Task: estimate the LDA result for cubic PbSrHf2O6 (space group Fm-3m, #225).
Answer: theoretical VBM–CBM gap 3.12 eV

Task: estimate the LDA result for Nb2TaCo3 (space group Cm) (remark: doubtful: it includes the strain energy of another functional's geometry).
Answer: E_f -0.07 eV atom⁻¹

Q: What does PBE+D3(BJ) give for rhombohedral Ga2PSb (space group R3m, #160)?
A: The DOS near E_F (about ±0.2 eV) is 0.042 states/eV per atom.

Task: estimate the GGA-PBEsol result for perovskite MgGeO3 (uniaxial strain ε = -1.5% along [001]).
Answer: strain energy per atom 2.069 meV atom⁻¹, uniaxial stress (tension positive) -4.457 GPa and hole effective mass m_h* harmonically averaged over directions 1.522 mₑ

Task: estimate the GGA-PBE result for orthorhombic BaScInSi2 (space group Cmmm, #65) (+2.4% biaxial strain parallel to (001)).
Answer: lattice parameter along the a axis 11.24 angstrom, unit-cell edge length b 12.34 angstrom, cell length c 3.678 angstrom, theoretical density 4.599 g cm⁻³, mean distance to the closest neighbouring atom 2.817 angstrom and shortest bond length from Sc to its first coordination sphere 2.796 angstrom

Task: estimate the PBE+D3(BJ) result for monoclinic In6Ga2Te3Se5 (space group Pm, #6).
Answer: E_f -0.38 eV atom⁻¹

Q: What does LDA give for orthorhombic PbSi3C2Ge2 (space group Cmm2, #35)?
A: The DOS near E_F (about ±0.2 eV) is 0.278 states/eV per atom.

Q: What does LDA give for orthorhombic In4PAs3 (space group Pmm2, #25)?
A: The lowest q = 0 optical phonon frequency ν_opt (minus sign if imaginary) is 48.63 cm^-1.

Task: estimate the PET-OMat-S (machine-learned potential) result for tetragonal PtPd2NiSi2 (space group P-4m2, #115) (-0.75% biaxial strain parallel to (100)).
Answer: volume per atom 14.9 Å3/atom

Task: estimate the GGA-PBE result for monoclinic In5GaAs6 (space group Pm, #6).
Answer: E_f -0.26 eV atom⁻¹

Q: What does GGA-PBEsol give for hexagonal LaH2Cl (space group P6/mmm, #191)?
A: The theoretical VBM–CBM gap is 1.36 eV.

Task: estimate the GGA-PBE result for monoclinic ScCu2GaO4 (space group P2/m, #10) (with the lattice vectors of ScCu2InO4) (remark: doubtful).
Answer: low-frequency dielectric constant 19.6

Q: What does GW (G0W0@LDA) give for tetragonal Mg2SSe (space group P-4m2, #115) (-1% biaxial strain parallel to (001))?
A: The theoretical direct gap E_g,dir is 4.076 eV.

Q: What does GGA-PBE give for SnBi2Te4 (space group I-4m2) (+1% uniaxial strain along [001])?
A: The volume per atom is 36.2 Å3/atom.

Q: What does GGA-PBE give for hexagonal Na2Pd3Ni3Ge4 (space group P6/mmm, #191) (uniaxial strain ε = -0.5% along [0001])?
A: The volume per atom is 16.8 Å3/atom.

Q: What does r²SCAN give for monoclinic Cr2GaAs (space group P21, #4)?
A: The DOS near E_F (about ±0.2 eV) is 0.711 states/eV per atom, the spin polarization around the Fermi energy is 5.27 % and the maximum local spin moment is 2.035 μB.

Task: estimate the PBE0 result for RbSnBr3 (space group Pm-3m) (-0.5% biaxial strain in the (111) plane).
Answer: theoretical direct gap E_g,dir 2.111 eV

Q: What does HSE06@PBE give for orthorhombic HfZrO4 (space group Cmmm, #65) (at a pressure of 4 GPa)?
A: The theoretical VBM–CBM gap is 5.73 eV.

Task: estimate the r²SCAN result for PtCoNi6 (space group P4/mmm) (remark: doubtful: it includes the strain energy of another functional's geometry).
Answer: E_f -0.04 eV atom⁻¹

Measurements on LiCl (Fm-3m) find a volume of 17.00 Å³/atom (diffraction).
Q: What does PBE+D3 give for cubic LiCl (space group Pm-3m, #221)?
A: The volume per atom is 17.5 Å3/atom.

Experimentally, unstrained WO3 (P21/c) has a smallest direct gap of 3.5 eV (direct optical gap, photoelectrochemical).
Task: estimate the B3LYP result for cubic WO3 (space group Pm-3m, #221) (uniaxial strain ε = -2% along [110]).
Answer: theoretical direct gap E_g,dir 2.985 eV

Q: What does r²SCAN give for tetragonal In2O2Te (space group I4/mmm, #139)?
A: The volume per atom is 17.7 Å3/atom.

Q: What does GGA-PBEsol give for WNb (space group Pm-3m)?
A: The volume per atom is 16.5 Å3/atom.

Task: estimate the GGA-PBEsol result for MgCdTe2 (space group P3m1) (-1.5% biaxial strain in the (0001) plane).
Answer: electron effective mass 0.11 mₑ